DFT results

Q: What does r²SCAN give for GaAl4Sb5O20 (No. 65)?
A: The electron band mass is 0.31 m0.

Q: What does r²SCAN give for alpha-zirconium diiodide (No. 11)?
A: The electron band mass is 1.03 m0.

Q: What does the Bethe-Salpeter equation (on r2SCAN's bands) give for thallium fluoride (No. 225)?
A: The Bethe-Salpeter binding energy E_b of the first singlet exciton is 0.238 eV and the first bright exciton energy above S_1 is 0.000 meV.

Task: estimate the r2SCAN+rVV10 result for KGe5As5P2 (P21/c).
Answer: lowest optical phonon frequency at Γ 6 cm⁻¹ and maximum zone-center phonon frequency with LO-TO splitting 370 cm⁻¹

Q: What does r2SCAN, of the electrons alone, at long wavelengths give for zinc sulfide (No. 156)?
A: The index of refraction (n) is 2.329 and the birefringence Δn is 0.006.
When ZnS (wurtzite, P63mc) is measured, the size of the birefringence is 0.004 (single crystal, at 1400 nm). When ZnS (zincblende, F-43m) is measured, the refractive index is 2.37 (average index).

Q: What does the Wannier-Mott model (on r2SCAN's masses and permittivity) give for Cd3SCl4 (No. 160)?
A: The E_b (Wannier-Mott) is 0.190 eV and the effective Bohr radius of the Mott-Wannier exciton is 9.7 Å.

Q: What does r²SCAN give for cesium silver bismuth chloride double perovskite?
A: The electron band mass is 0.38 m0.

Task: estimate the GW (G₀W₀@r2SCAN) result for SrMg2N2 (No. 194) (start: r²SCAN).
Answer: calculated E_g 2.98 eV

Q: What does HSE give for NbON (Pca21)?
A: The calculated E_g is 2.33 eV.
Experiment gives NbON (P21/c) a band gap of 2.1 eV (film).

Q: What does r²SCAN give for AlB2-type zirconium diboride?
A: The ρ is 6.07 g/cm³, the formation energy ΔE_cp relative to the most competing phases is -279 meV/atom, the cohesive energy is 7.09 eV/atom and the total density of states (TDOS) at E_F is 0.09 per eV per atom.
When it is measured, the density is 6.11 g/cm³ (theoretical (fully dense)) and the cohesive energy is 7.11 eV per atom (hexagonal, atomization energy from thermochemical data at 298 K).

Task: estimate the r2SCAN+rVV10 result for CdIn2Te2 (Cmc21).
Answer: ρ 5.89 g/cm³, formation energy ΔE_cp relative to the most competing phases 122 meV/atom and cohesive energy 2.59 eV/atom

Task: estimate the r2SCAN, for the best-conducting or the mean polarisation result for Li3MgPt2Ge2 (R3m).
Answer: lowest plasmon energy (best-conducting or mean polarization) 2.57 eV

Q: What does r²SCAN give for Li2InSn (No. 216)?
A: The magnetization M is 0.00 μ_B/atom.

Task: estimate the linear response in PBEsol result for LiPtBe2 (No. 225).
Answer: electron-phonon coupling strength 0.59

Q: What does r2SCAN+rVV10 give for CaZnAsF (No. 129)?
A: The enthalpy of formation is -2.09 eV/atom.

Q: What does r2SCAN+rVV10 give for KCd4SbP2 (No. 166)?
A: The conduction-band density of states effective mass is 0.11 m0, the electron effective mass in the lightest direction is 0.09 m0, the heaviest principal electron mass is 0.29 m0, the energy of the next band above the CBM at the same k-point, relative to the CBM is 0.45 eV, the DOS effective mass m_d* for holes is 1.15 m0 and the m_h* along the lightest direction is 0.30 m0.